Simulation summary

compound, space group, system, functional, remark, result, expt.
Al3NbTi2, P-3m1, "substitutional W on the Nb site, 1 in 6", r²SCAN, -, substitution energy E_sub 0.33 eV, -
SnNi2Zr, P6_3/mmc, "(10-10) face, 3.7 Å film", PET-OMat-S (machine-learned potential), -, γ_surf 2.03 J/m2, -
ZnCaOS, P6_3mc, "(11-20) face, 7.5 Å film", GGA-PBEsol, -, IP 5.25 eV, -
AgPt2B, R3m, -, HSE, -, calculated bandgap 0.00 eV, -
VMn2Ga, Fm-3m, -, BEEF-vdW, doubtful, magnetic moment per atom 1.00 μB per atom, "saturation moment per atom = 0.45 μB (polycrystal, 5 K, SQUID VSM magnetisation)"
RuScSr2O6, C2/m, "neutral vacancy on the Sr sublattice, 30-atom cell", HSE, not the ground state; doubtful, calculated maximum gap around the Fermi energy 0.550 eV; calculated E_LUMO − E_HOMO 0.000 eV; total magnetization of the cell 3 μ_B; max. atomic spin moment ms 1.801 μ_B, -
NbNaK2Se4, I-42m, "(100) face, 8.0 Å film", HSE, "doubtful: the cells may differ in a second way, such as a distortion that only some of them made, so their differences needn't come from the stated change", height difference between the highest and lowest nuclei in the film 6.987 Å; shortest interatomic contact 2.385 Å, -
In3HfSc2, P4/mmm, -, r²SCAN, -, lattice parameter a 3.176 Å; lattice parameter c 13.00 Å; density 7.761 g/cm3; ⟨dNN⟩ 3.119 Å; shortest interatomic contact 3.116 Å, -
NiPtSr2O6, R-3, "(11-20) face, 11.1 Å film", DFT-LDA, doubtful: it includes the strain energy of another functional's geometry, γ_surf 1.46 J/m2, -
BiZnSrH, P3m1, "(11-20) face, 13.5 Å film", r²SCAN+D4, -, IP 4.38 eV, -
In2PBi, I-42d, "substitutional Sn on the Bi site, 1 in 8", HSE, doubtful: it includes the strain energy of another functional's geometry, substitution energy E_sub 0.83 eV, -
AlGa3PSb3, -, "thin (11-20)-oriented layer, about 8 Å thick (on the ordered crystal's own axes), with Bi for the outermost Sb", HISS, -, IP 4.99 eV, -
Al4SrBaO8, P-31m, "neutral vacancy on the O sublattice (4-fold site), 42-atom cell", HSE, -, average outward displacement of the defect's nearest neighbors -0.106 Å; maximum displacement of a host atom from its unrelaxed position 0.126 Å, -
SrMg2As2, P-3m1, "(10-11) surface, 6.8 Å film", GGA-PBEsol, -, IP 3.93 eV, -
Al4Pt4Mo2Nb, Cm, "neutral vacancy on the Pt sublattice (next to 2 Al, 2 Mo, 2 Nb and 6 Pt), 33-atom cell, from the pure elements", DFT-LDA, doubtful: it includes the strain energy of another functional's geometry, energy of formation 2.50 eV, -
Cu2ZnSnS4, I-42m, -, M11, -, calculated maximum gap around the Fermi energy 5.946 eV; calculated E_LUMO − E_HOMO 5.946 eV, -
A-Gd2O3, -, "(0001) face, 17.5 Å film", r²SCAN, -, IP 6.15 eV, -
Ga2Zn2Cu7, Imm2, "(010) face, 10.8 Å film", DFT-LDA, doubtful: it includes the strain energy of another functional's geometry, γ_surf 1.89 J/m2, -
Sc4Sb3Te, Cmmm, -, PET-OMat-S (machine-learned potential), -, bulk elastic modulus 65 GPa, -
SnCd3Se4, I-42m, "(100) face, 15.6 Å film", GGA-PBEsol, -, CBM depth below vacuum 4.92 eV, -
W2O3I4, C2/m, -, rVV10, -, volume 26.3 Å³/atom, -
TaNb2Si2, P4/mbm, "(100) surface, 6.7 Å film", r²SCAN, -, ⟨dNN⟩ 2.538 Å; height difference between the highest and lowest nuclei in the film 5.217 Å; shortest interatomic contact 2.454 Å, -
L10 AuCu, P4/mmm, "(101) surface, 6.6 Å film", GGA-PBEsol, -, electron work function 5.07 eV, -
Cu7Ni, P2/m, "neutral vacancy on the Cu sublattice (site 4 of 5), 32-atom cell", v2-sregTM, -, mean density of states in a window of roughly ±0.4 eV centred on EF 0.466 states/eV per atom, -